β-Si$_3$N$_4$, Bi$_{Si}$
functional: r²SCAN with HSE06 band edges
free-to-bound emission linewidth at 300 K (electron capture in charge state 0): 0.72 eV

triclinic Ag$_2$CdZn$_3$Ga$_2$S$_8$ (001) surface in P1, top layer S, then CdZn, from the bulk band edges
functional: HSE06
EA: 3.98 eV

monoclinic ZrO$_2$, nearest-neighbor La$_{Zr}$–Nb$_{Zr}$ pair
functional: PBE0
remark: the host may rearrange around La_Zr–Nb_Zr(+2); the host may rearrange around La_Zr(+1)
E$_{bind}$ ((La$_{Zr}$-Nb$_{Zr}$)$^{2+}$ formed from La$_{Zr}^{+}$ + Nb$_{Zr}^{+}$, energy cost of separating the pair): 0.14 eV

orthorhombic Mg$_2$PdO$_4$ (010) surface in Cmmm, top layer O, then 2 Mg, from the bulk band edges
functional: r2SCAN
valence band maximum below the vacuum level: 5.71 eV

orthorhombic CdSiAsP in I2$_1$2$_1$2$_1$, O$_{P}$
functional: HSE06
(+/-) charge transition level above the VBM: 1.44 eV
(+/-) charge transition level below the CBM: 0.41 eV

diamond (C), nearest-neighbor Sn$_{C}$–C$_{i}$ pair
functional: HSE06
remark: Sn_C–C_i(-1) may not be converged
E$_{bind}$ ((Sn$_{C}$-C$_{i}$)$^{-}$ formed from Sn$_{C}^{0}$ + C$_{i}^{-}$, energy cost of separating the pair): 3.22 eV

orthorhombic Hf$_2$Ga$_3$ (111) surface in Fdd2, top layer Hf, then Ga
functional: r2SCAN
workfunction: 4.00 eV

Ga$_{1.5}$Al$_{0.5}$O$_3$ in R-3c, random substitutional alloy
functional: HSE06
computed VBM–CBM gap: 5.23 eV
measured: Ga1.5Al0.5O3 (alloy, monoclinic beta, C2/m): band gap = 5.15 eV (film, XPS energy loss onset)